NiCoSi₄ (Pmmn), -1.5% biaxial strain parallel to (100)
functional: r2SCAN
N(E) within ~0.4 eV of EF: 0.175 states/eV per atom
energy relative to the unstrained structure: 6.415 meV/atom
⟨σ∥⟩ (tension positive): -5.620 GPa

Ti₃O (R32), at 4 GPa
functional: MS-PBEl
N(E) within ~0.4 eV of EF: 0.667 states/eV per atom

Al₃Ru₄Mo (Cmmm), Cmmm ordered phase, 42% dissimilar pairs
functional: LDA
N(E) within ~0.4 eV of EF: 0.413 states/eV per atom

AgCuHgGeS4 (Ama2)
functional: PBEsol
N(E) within ~0.4 eV of EF: 0.361 states/eV per atom

Mn5Si3 (P63/mcm), +1% biaxial strain in the (0001) plane
functional: PBEsol
remark: doubtful: the average over energy may be far from the value at the Fermi level itself, and can even change the other way
N(E) within ~0.4 eV of EF: 1.190 states/eV per atom

SnAlFe₁₄ (Cmmm)
functional: r2SCAN
N(E) within ~0.4 eV of EF: 0.636 states/eV per atom
spin polarization near EF: -47.74 %
max. atomic spin moment ms: 2.913 μB

Ti₃MoS₄Se₄ (P3m1)
functional: r2SCAN+rVV10
N(E) within ~0.4 eV of EF: 0.361 states/eV per atom

Sn₃In₅AuNi₃ (Cm)
functional: r2SCAN
N(E) within ~0.4 eV of EF: 0.361 states/eV per atom

Mo₃Ti₂Ta (I4/mmm)
functional: r2SCAN
N(E) within ~0.4 eV of EF: 1.307 states/eV per atom

Ta2Ni5Pd5 (Pmmm), -1% uniaxial strain along [010]
functional: optB88-vdW
N(E) within ~0.4 eV of EF: 0.765 states/eV per atom

BAl₅N₅Sb (P3m1)
functional: rev-vdW-DF2
N(E) within ~0.4 eV of EF: 0.144 states/eV per atom

AlCu₄ (P2₁3), ε_biax = +3% in the (001) plane, all other strains zero
functional: LAK
remark: doubtful
N(E) within ~0.4 eV of EF: 0.279 states/eV per atom

CoN2 (Pnnm)
functional: r2SCAN+SOC
N(E) within ~0.4 eV of EF: 0.279 states/eV per atom
max. atomic spin moment ms: 0.562 μB
magnitude of the largest atomic orbital magnetic moment: 0.011 μB

C₆Cl₂As₂S₄ (P2₁/c)
functional: SOGGA11
N(E) within ~0.4 eV of EF: 0.097 states/eV per atom

MoW₂VSe₈ (Imm2)
functional: GFN1-xTB (tight binding)
N(E) within ~0.4 eV of EF: 0.576 states/eV per atom

TiV3Si2C6 (P3m1), on the lattice of TiMo3Si2C6
functional: r2SCAN
remark: doubtful: the average over energy may be far from the value at the Fermi level itself, and can even change the other way
N(E) within ~0.4 eV of EF: 0.416 states/eV per atom

hexagonal Mn₅Ge₃ (P6₃/mcm)
functional: r2SCAN
N(E) within ~0.4 eV of EF: 0.411 states/eV per atom
spin polarization near EF: -22.04 %
max. atomic spin moment ms: 3.377 μB
measured: ordered moment = 2.6 μB (hexagonal D8_8 Mn5Si3-type, for Mn, magnetometry)

Ti5Cu6Al (Immm)
functional: optB88-vdW+SOC
N(E) within ~0.4 eV of EF: 0.933 states/eV per atom
max. atomic spin moment ms: 0.827 μB
magnitude of the largest atomic orbital magnetic moment: 0.007 μB

ZrTaGeSn (P3m1)
functional: OFR2
N(E) within ~0.4 eV of EF: 0.530 states/eV per atom

Au₃Cu₅Co₂Fe₂ (Cm), -0.5% biaxial strain parallel to (001)
functional: r2SCAN
N(E) within ~0.4 eV of EF: 0.525 states/eV per atom
spin polarization near EF: -48.98 %
max. atomic spin moment ms: 3.154 μB
energy relative to the unstrained structure: 0.232 meV/atom
⟨σ∥⟩ (tension positive): -0.488 GPa

Zr8Co3Cu (C222), -1% biaxial strain in the (010) plane
functional: vdW-DF2
N(E) within ~0.4 eV of EF: 1.361 states/eV per atom
energy relative to the unstrained structure: 1.011 meV/atom
⟨σ∥⟩ (tension positive): -0.757 GPa

IrRuNi4Al6 (I4mm)
functional: HSEsol
N(E) within ~0.4 eV of EF: 0.234 states/eV per atom

TaTcIrAl (P-43m)
functional: HSE06
N(E) within ~0.4 eV of EF: 0.120 states/eV per atom

ordered Zr₀.₂₅Ti₁.₇₅N (Amm2), +1.6% uniaxial deformation along [100]
functional: PBEsol
N(E) within ~0.4 eV of EF: 0.530 states/eV per atom
energy relative to the unstrained structure: 3.684 meV/atom
tension-positive uniaxial stress: 5.903 GPa

Cd₁₂W (Im3̄)
functional: AM05
N(E) within ~0.4 eV of EF: 0.410 states/eV per atom

In₅C₃P (P6₃mc)
functional: revTPSS
N(E) within ~0.4 eV of EF: 0.093 states/eV per atom

BiNbTaO₇F (Amm2)
functional: PBEsol
N(E) within ~0.4 eV of EF: 0.125 states/eV per atom

Au₂ZnRh₂Y₃ (Ama2), +4.5% shear deformation between [100] and [001]
functional: r2SCAN
N(E) within ~0.4 eV of EF: 0.560 states/eV per atom
energy relative to the unstrained structure: 5.598 meV/atom
τ_shear: 1.919 GPa

Pd₂Si₃ (P4̄c2)
functional: SCAN+rVV10
N(E) within ~0.4 eV of EF: 0.373 states/eV per atom

TiHf₄Se₅Te₅ (P3m1), +1.5% uniaxial deformation along [11̄00]
functional: rev-vdW-DF2
N(E) within ~0.4 eV of EF: 0.333 states/eV per atom
energy relative to the unstrained structure: 1.613 meV/atom
tension-positive uniaxial stress: 1.293 GPa

Ta₃WTe₈ (P6̄m2)
functional: rev-vdW-DF2
N(E) within ~0.4 eV of EF: 0.605 states/eV per atom

MoCs₂I₃Br₃ (P3̄m1), +2% biaxial strain parallel to (0001)
functional: rev-vdW-DF2
N(E) within ~0.4 eV of EF: 0.451 states/eV per atom
spin polarization near EF: 89.94 %
max. atomic spin moment ms: 1.782 μB